According to PET-MAD-S 1.6 (machine-learned potential), AgCa<sub>2</sub>As (space group Fm-3m) has a longitudinal wave speed c<sub>L</sub> in a polycrystal of 4.049 km/s, a polycrystalline transverse sound velocity of 2.251 km/s and an elastic-constant Debye temperature T<sub>D</sub> of 258.6 K.

According to DFT (PBEsol), ZnHg2SeTe2 (space group P3m1) has a lowest optical phonon frequency at Γ (imaginary shown as negative) of 21.35 cm⁻¹, an average lattice thermal conductivity at 300 K of 1.458 W/(m·K), a c-axis phonon thermal conductivity κ<sub>ph</sub> at T = 300 K of 1.266 W/(m·K) and a κ<sub>l</sub>,avg (300 K, no isotope scattering) of 1.466 W/(m·K).

According to HSE06 hybrid DFT, AgMnCaGe<sub>2</sub> (space group F222) has a cell volume per atom of 20.4 Å³ per atom.

According to r²SCAN+rVV10, NiRh<sub>5</sub> (space group P4/mmm) has a cell volume per atom of 13.1 Å³ per atom.

At the DFT (PBEsol) level, ZrCdNa<sub>2</sub>O<sub>4</sub> (space group I-4) (remark: doubtful) shows a directionally averaged hole effective mass (harmonic mean) of 2.304 m_e.

At the PET-OMAD-S (machine-learned potential) level, ScRhH6 (space group R-3m) shows a cell volume per atom of 7.1 Å³ per atom.

According to r2SCAN meta-GGA, TiSrF<sub>5</sub> (space group C2/c) (pressurized to 1.5 GPa) has a cell volume per atom of 16.2 Å³ per atom.

At the DFT (PBEsol) level, Al<sub>3</sub>Ag (space group C2/c) shows a resistivity ρ at 300 K of 7.6 μΩ cm.

According to r²SCAN+D4, K2NiF4-type Ca<sub>2</sub>SiO<sub>4</sub> (under biaxial strain of -1% in the (100) plane) has a lowest optical phonon frequency at Γ (imaginary shown as negative) of 208.4 cm⁻¹, an average ε<sub>∞</sub> of 3.501 and an isotropically averaged refractive index n(λ → ∞) of 1.871. As measured, unstrained Ca2SiO4 (larnite) has a refractive index of 1.715 (at 589 nm, single tabulated value).

According to HSE06 hybrid DFT, NbSr<sub>2</sub>O<sub>4</sub> (space group I4/mmm) (remark: without LO-TO splitting) has a highest optical phonon frequency at Γ of 611 cm⁻¹.

According to HSE06 hybrid DFT, Al<sub>3</sub>Rh<sub>2</sub>Ti (space group P4/mmm) ((001)-plane biaxial strain: +1.5%, cell clamped out of plane) (remark: without LO-TO splitting) has a highest optical phonon frequency at Γ of 393 cm⁻¹.

According to PET-OMat-S (machine-learned potential), ZnSe (+1% [110] uniaxial strain) has an average lattice thermal conductivity at 300 K of 15.36 W/(m·K) and a κ<sub>l</sub>,avg (300 K, no isotope scattering) of 16.19 W/(m·K). Experimentally, unstrained ZnSe (F-43m) has a thermal conductivity of 19 W/(m K) (300 K).